Simulation summary

compound & space group & case & theory & volume [Å³ per atom] & measured \\
\hline
lithium hexafluoroplatinate(IV) & #136 & +2% biaxial strain in the (001) plane & PET-OMAD-S (machine-learned potential) & 11 & unstrained Li2PtF6 (P42/mnm): volume = 10.93 Å³/atom (150 K, diffraction) \\